Calculated properties

PBE+D3(BJ) gives a neutral sulfur antisite on the selenium site (next to 3 Sc) in NbScS2Se2 in P3m1, no. 156 (calculated in a cell of 24 atoms) an electronic DOS in a window of about ±0.4 eV centered on the Fermi energy of 0.701 states/eV per atom.

DFT-PBE gives SnHfO4 in I41/a, no. 88 a crystal density of 8.562 g/cc, an average nearest-neighbor distance of 2.025 angstrom, a cell length a of 5.119 angstrom, a c-axis length of 10.69 angstrom, an average distance from Hf to its 4 nearest neighbors of 2.136 angstrom and an average distance from Sn to its 4 nearest neighbors of 2.003 angstrom.

DFT-PBEsol gives Mg2SrCO in P3m1, no. 156 a cell length a of 3.735 angstrom, a c-axis length of 6.405 angstrom, a crystal density of 3.524 g/cc, an average nearest-neighbor distance of 2.316 angstrom and a shortest interatomic distance of 2.226 angstrom.

PBE+D3(BJ) predicts that Bi substituting for Se (next to 3 Sn) in SnPtSe4 in P-3m1 (1 in 16) has an electronic DOS in a window of about ±0.4 eV centered on the Fermi energy of 0.298 states/eV per atom.

DFT-HSE06 gives layered perovskite TiLaKO4(100) surface (5.7 Å thick layer) a theoretical lowest direct band-gap energy E_dir of 4.047 eV. Experimentally, bulk TiLaKO4 (P4/nmm) has a band gap of 4.09 eV (powder).

DFT-PBEsol predicts that a neutral S vacancy (site 2 of 3) in Mo2S3Te in P3m1 (24-atom cell) has a total magnetization of the cell of 0.000 μB and a largest on-site spin moment of 0.000 μB.

DFT-r2SCAN gives the (010) surface of Nb2O5 in Pmmn (6.4 Å film) a γ_surf of 0.81 J/m².

DFT (LDA) predicts that a carbon-for-nitrogen substitution (next to 1 In and 5 Sc) in ordered Sc0.75In0.25N in P4/mmm, no. 123 (1 out of 16) (remark: doubtful: it includes the strain energy of another functional's geometry) has a substitution energy E_sub of 4.82 eV.

HSEsol gives cubic cadmium(II) sulfide(110) surface in F-43m, no. 216 (8.3 Å thick layer) an IP of 6.71 eV. Experimentally, CdS (phase not stated) has an ionisation energy of 6.7 eV (single crystal, (110) face, 1x1 surface).

HSE06@PBE gives an ultrathin sheet of 2H-tungsten disulphide in P63/mmc, no. 194 (N = 3 layers) a theoretical lowest direct band-gap energy E_dir of 2.293 eV. Experimentally, bulk WS2 (P63/mmc) has a smallest direct gap of 1.97 eV (spectroscopic ellipsometry).

DFT-PBE gives sodium lanthanum titanate(100) surface in I-42m, no. 121 (10.9 Å thick layer) a γ_surf of 0.80 J/m².

DFT-PBE gives ordered Cd0.5Hg0.5S(100) surface in Pmn21, no. 31 (8.5 Å thick layer) an EA of 4.60 eV.

DFT-PBE predicts that CsCNO(100) surface in Pnma, no. 62 (11.7 Å thick layer) (remark: doubtful: it includes the strain energy of another functional's geometry) has a γ_surf of 0.12 J/m².

DFT (LDA) gives Mo3NbS8 in Pmm2, no. 25 an electronic DOS in a window of about ±0.4 eV centered on the Fermi energy of 0.237 states/eV per atom.

SevenNet-0+D3(BJ) (machine-learned potential) gives SnCs2Br2I4 in Imm2, no. 44 a formation energy per atom of -1.37 eV/atom.

HSE06@PBE predicts that MgZnO2 in R-3m has a theoretical lowest direct band-gap energy E_dir of 4.845 eV. In experiments on MgZnO2 (alloy, P63mc), the band gap is 4.5 eV (film).

PBE+D3(BJ) gives the (11-20) surface of MgCdSSe in P3m1 (4.2 Å film) a γ_surf of 0.55 J/m².

DFT-r2SCAN predicts that a neutral Ge interstitial in MgGeNSb in P3m1 (36-atom cell) has an electronic DOS in a window of about ±0.4 eV centered on the Fermi energy of 0.082 states/eV per atom.

DFT-PBEsol predicts that a neutral B interstitial in hcp Ru in P63/mmc (36-atom cell) has an electronic DOS in a window of about ±0.4 eV centered on the Fermi energy of 0.758 states/eV per atom.

DFT-PBEsol predicts that a sheet of InGaSe2 in R3m (3 layers) (remark: doubtful) has an IP of 5.66 eV.

PET-OMAD-S (machine-learned potential) gives CdAgLi2 in F-43m, no. 216 a volume of 16.9 Å^3/atom.

DFT-PBE predicts that a neutral vacant gallium site (site 2 of 2) in ordered Ga0.5Al0.5N in P3m1, no. 156 (supercell size: 32 atoms, reference: pure elements) (remark: doubtful: it includes the strain energy of another functional's geometry) has a formation enthalpy of 7.01 eV.

DFT-r2SCAN predicts that the (10-10) surface of hcp Hf in P63/mmc (16.6 Å film) has an electronic DOS in a window of about ±0.2 eV centered on the Fermi energy of 1.020 states/eV per atom.

SevenNet-0 (machine-learned potential) predicts that Sn3Si15Ge16Sb2 in R3m (far pair) has a pair association energy (negative favors association) of -0.073 eV.